Calculated properties

Cs2PbSnCl6 in P4/m, -2% uniaxial strain along [110] | HSE06@PBE | theoretical energy gap: 1.90 eV
3R-CuRhO2, +3.6% biaxial strain in the (0001) plane, other dimensions held | DFT (PBEsol) | theoretical energy gap: 0.48 eV; vs measured: unstrained CuRhO2 (3-layer polytype, R-3m): band gap 1.9 eV (powder, absorption edge in diffuse reflectance)